Compound & Symmetry & Case & Theory & Remark & Result & experimental value \\
\hline
In$_2$Ga$_2$NSb$_3$ & P3m1 & in the In$_2$Al$_2$NSb$_3$ lattice & HSEsol & - & theoretical band gap E$_g$ 0.00 eV & - \\
Hf$_2$N$_2$Se & Immm & - & r2SCAN+D3(BJ) & - & ΔH$_f$ -1.88 eV per atom & - \\
CuRh2Zn & I-4m2 & on the lattice of IrRh2Zn & DFT-LDA & - & total magnetic moment per atom 0.00 μ_B/atom & - \\
Sr$_3$Ga$_2$SnSi & Imm2 & - & DFT-LDA & - & density of electronic states g(E) within roughly 0.2 eV on either side of the Fermi level 0.316 states/eV per atom & - \\
As$_2$Se$_3$ & C2/m & - & MACE-MPA-0+D3(BJ) (machine-learned potential) & - & atomic volume 24.3 Å^3/atom & volume 23.13 Å³/atom (diffraction) \\
Zn7S2Se3Te2 & R3m & - & HSE12s & - & electron effective mass m* 0.16 mₑ & - \\
KRb2Ag3Sb2 & R-3m & - & rev-vdW-DF2 & - & ΔH$_f$ -0.31 eV per atom & - \\
IrCu & I4$_1$/amd & - & r2SCAN meta-GGA & - & ab-plane ρ × λ 8.570 10⁻¹⁶ Ω m²; out-of-plane (c-axis) ρλ product 10.59 10⁻¹⁶ Ω m² & - \\
Hf$_2$MoSi$_6$ & C222 & - & rMS-RPBEl & - & density of electronic states g(E) within roughly 0.2 eV on either side of the Fermi level 0.235 states/eV per atom & - \\
Ag$_3$Pt$_5$ & Amm2 & - & DFT (PBEsol) & - & density of electronic states g(E) within roughly 0.4 eV on either side of the Fermi level 0.856 states/eV per atom & - \\
ScCo$_3$C & Pm$\bar{3}$m & - & HSE06 hybrid DFT & doubtful: it includes the strain energy of another functional's geometry & ΔH$_f$ 0.02 eV per atom & - \\
CoNiSi$_2$ & Pmc2$_1$ & - & rev-vdW-DF2 & - & ΔH$_f$ -0.54 eV per atom & - \\
TiPtSSe$_3$ & P3m1 & - & BEEF-vdW & doubtful: it relaxed to a cell whose proportions differ from the given one's by over 8% & theoretical band gap E$_g$ 0.00 eV & - \\
CsMg$_4$PAs$_2$ & P4/mmm & - & DFT (PBEsol) & - & electron effective mass m* 0.33 mₑ & - \\
trirutile MgTa$_2$O$_6$ & - & - & HSE06 hybrid DFT & - & theoretical band gap E$_g$ 4.44 eV & band gap 4.28 eV (absorption edge in optical transmission) \\
AgAlTe$_2$ & R$\bar{3}$m & - & DFT (PBEsol) & without LO-TO splitting & highest phonon wavenumber at q = 0 (without LO–TO splitting) 309 cm^-1 & - \\